First-principles data

- Mg3Al2N4 [C2/c], -2.25% biaxial strain in the (010) plane: PBE+D3(BJ) computed bandgap energy 3.0 eV
- Ba2CaTi3O9 [Cmmm]: r²SCAN computed bandgap energy 2.2 eV
- boron nitride (BN) [F-43m]: r2SCAN+rVV10 computed bandgap energy 4.9 eV; vs lab value: band gap 6.0 eV (cubic, uncertainty 0.5 eV, X-ray emission spectra)
- NiPO3, 2D sheet: GGA-PBEsol (remark: not the ground state) computed bandgap energy 0.9 eV
- CaH4ZnO4, 2D sheet: WC computed bandgap energy 2.9 eV
- GeSi3C6 [Cm], +2% biaxial strain in the (001) plane: GGA-PBE computed bandgap energy 0.0 eV
- ScBaPI2 [P-6m2], at 6 GPa: PBE0 computed bandgap energy 1.9 eV
- YRh3B [Pm-3m], on the lattice of LaRh3B: GGA-PBEsol computed bandgap energy 0.0 eV; vs lab value: unstrained YRh3B (Pm-3m): band gap 0 eV (a metal, no gap)
- ScInGa2O6 [R3], +2.25% biaxial strain in the (0001) plane: GGA-PBE computed bandgap energy 2.5 eV
- Mg2CdWO6 [Imm2]: LAK computed bandgap energy 2.1 eV
- Ta3Nb2C5 [Cm]: GGA-PBE computed bandgap energy 0.0 eV
- GeSi9 [Imm2]: PBE0@PBE computed bandgap energy 1.6 eV
- calcium titanium oxide (CaTiO3) [Imma], on the lattice of SrTiO3: WC computed bandgap energy 2.0 eV; vs lab value: unstrained CaTiO3 (orthorhombic perovskite, Pnma): band gap 3.5 eV
- Sn2Pb4C3Ge3 [P3m1]: GGA-PBE computed bandgap energy 0.0 eV
- fluorite-type strontium fluoride, +1.5% biaxial strain in the (001) plane: HSE computed bandgap energy 8.6 eV
- Sn2HfZrO6 [P4/mmm], on the lattice of Pb2HfZrO6: HSEsol computed bandgap energy 2.6 eV
- GeSiO4 [Cmmm]: HSE computed bandgap energy 4.9 eV
- HfTi5Si6 [Pmmm], at 5 GPa: rSCAN computed bandgap energy 0.0 eV
- NbW3Se8 [P-6m2], on the lattice of NbW3S8: rev-vdW-DF2 computed bandgap energy 0.0 eV
- SnSiO4 [P2], at 4.5 GPa: HSE06@PBE computed bandgap energy 4.0 eV
- Ni9Ga3C [P4/mmm]: GGA-PBE computed bandgap energy 0.0 eV
- Ge7SeTe6 [R3], -3.6% biaxial strain in the (0001) plane, other dimensions held: GGA-PBEsol computed bandgap energy 0.0 eV
- Pb2SnTiO6 [P4mm], +2% biaxial strain in the (001) plane: HSEsol computed bandgap energy 3.4 eV
- PbSnSTe [R3m], +2.4% biaxial strain in the (11-20) plane: r²SCAN computed bandgap energy 0.5 eV